Crystal & Space group & System & Method & Remark & Result & experiment \\
\hline
Ga$_2$AlBN$_4$ & P3m1 & 6 GPa & DFT (PBEsol) & - & relative change in volume ΔV/V$_0$ -2.616 % & - \\
YNbCoAu & Amm2 & - & DFT (PBEsol) & - & density of states within about 0.2 eV of the Fermi energy 0.523 states/eV per atom; average Fermi velocity 3.440 10⁵ m/s & - \\
BiRuFe$_2$O$_6$ & R3 & - & HSE03 & - & calculated band gap 0.0 eV & - \\
Ta$_3$WC$_4$ & Pm$\bar{3}$m & - & DFT (PBE) & - & Poisson's ratio ν$_H$ in the Hill approximation 0.226; longitudinal sound velocity v$_l$ (polycrystalline) 6.593 km/s; polycrystalline transverse sound velocity 3.924 km/s; Debye characteristic temperature from elastic data 583.3 K & - \\
GaAlAsSb & P3m1 & 4 GPa & revTPSS & - & calculated band gap 0.0 eV & - \\
LaMnAu$_2$ & P4/mmm & (001) biaxial strain, ε = +2% & DFT (PBE) & - & calculated band gap 0.0 eV & - \\
TiBr2 & - & sheet, +1.2% uniaxial strain along a shortest lattice vector & PBEsol+SOC & - & electron affinity 4.2 eV & - \\
ilmenite CoMnO$_3$ & - & (0001) biaxial strain, ε = +0.8% & DFT (PBEsol) & not the ground state & average volume per atom 9 Å^3/atom & - \\
LiAu & R$\bar{3}$m & - & DFT (PBEsol) & - & formation energy per atom -0.4 eV/atom & - \\
TiMoN$_2$ & P$\bar{6}$ & +2% axial strain in the [11$\bar{2}$0] direction & r2SCAN meta-GGA & - & strain energy E$_s$ 4.610 meV per atom; uniaxial stress (tension positive) 7.314 GPa & - \\
LiBiO$_3$ & R$\bar{3}$c & - & SevenNet-0+D3(BJ) (machine-learned potential) & - & lowest optical-branch frequency at the BZ center (negative for an imaginary mode) -182.4 1/cm & - \\
Sn$_2$Ge$_5$C & P3m1 & - & DFT (PBE) & - & density of states within about 0.2 eV of the Fermi energy 0.248 states/eV per atom & - \\
BaSrRu2O6 & Amm2 & +3% uniaxial strain along [100] & DFT (PBE) & - & maximum distance from Sr to its first-shell neighbors 2.656 Å; mean lateral strain ε$_{lat}$ -0.939 % & - \\
Ba$_2$RuTaO$_6$ & P4/mmm & (001) biaxial strain, ε = +2.4% & DFT (PBEsol) & - & lattice strain Δd/d$_0$ of the (001) planes -1.112 % & - \\
fcc Ni & - & - & DFT (PBEsol) & - & average volume per atom 10 Å^3/atom & volume 10.94 Å³/atom (293 K, diffraction) \\
Ge$_3$N$_2$O$_3$ & Cmc2$_1$ & - & DFT (PBEsol) & - & average volume per atom 11 Å^3/atom & - \\
zinc-blende TiC & F-43m & - & DFT (PBE) & - & calculated band gap 0.5 eV & - \\
SrTiO$_3$ & R3m & (11$\bar{2}$0) biaxial strain, ε = +2.25% & GW (G₀W₀@PBE) & doubtful: the cells may differ in a second way, such as a distortion that only some of them made, so their differences needn't come from the stated change & calculated smallest direct gap 4.486 eV & unstrained SrTiO3 (cubic perovskite): smallest direct gap 3.75 eV (298 K, Gamma-Gamma) \\
ScInN2 & P4/mmm & -1.5% uniaxial strain along [001] & DFT (PBEsol) & without LO-TO splitting & ω$_{max}$(Γ) 536 1/cm & - \\
HfZr2GeO8 & C222 & - & DFT (PBEsol) & - & average volume per atom 13 Å^3/atom & - \\
SnGe$_2$S$_3$ & Immm & - & WC & - & formation energy per atom -0.4 eV/atom & - \\
double perovskite Ba$_2$ScNbO$_6$ & - & - & SCAN & - & calculated band gap 3.1 eV & - \\
Pb2ZrHfO6 & Pmm2 & -2% biaxial strain in the (001) plane & r2SCAN meta-GGA & - & strain energy E$_s$ 8.680 meV per atom; ⟨σ$_∥$⟩ (tension positive) -4.503 GPa & - \\
La$_2$Lu$_2$N$_3$F$_3$ & Pm & - & MACE-MPA-0 (machine-learned potential) & - & average volume per atom 16 Å^3/atom & - \\
Zn$_5$S$_2$Se$_2$Te & R3m & - & PET-OMat-S (machine-learned potential) & - & formation energy per atom -0.7 eV/atom & - \\
IrNiSi$_2$ & Pmm2 & +2% (001) biaxial strain, out-of-plane dimension fixed & DFT (PBEsol) & - & density of states within about 0.2 eV of the Fermi energy 0.297 states/eV per atom; average Fermi velocity 5.310 10⁵ m/s; strain energy E$_s$ 13.73 meV per atom; ⟨σ$_∥$⟩ (tension positive) 8.615 GPa & - \\
MAX-phase Ti$_2$CGe & - & +1% axial strain in the [0001] direction & DFT-LDA & - & calculated band gap 0.0 eV & unstrained Ti2CGe (P63/mmc): band gap 0 eV (a metal, no gap) \\
PdAl$_4$ & Ccce & - & DFT (PBE) & - & average volume per atom 18 Å^3/atom & - \\
LaNi$_2$VO$_7$ & Pmmn & - & PBE+U & - & net magnetic moment μ 0.0 Bohr magnetons per atom & - \\
fluorite-type CoSi2 & Fm-3m & at 3 GPa & SCAN & - & density of states within about 0.2 eV of the Fermi energy 0.314 states/eV per atom; average Fermi velocity 8.067 10⁵ m/s & - \\
rock-salt ZrN & Fm$\bar{3}$m & +0.75% axial strain in the [001] direction & DFT-LDA & - & density of states within about 0.2 eV of the Fermi energy 0.329 states/eV per atom; average Fermi velocity 10.26 10⁵ m/s & - \\
Co2PdPtCu4 & P4mm & -0.75% biaxial strain in the (001) plane & DFT (PBE) & - & average volume per atom 13 Å^3/atom & - \\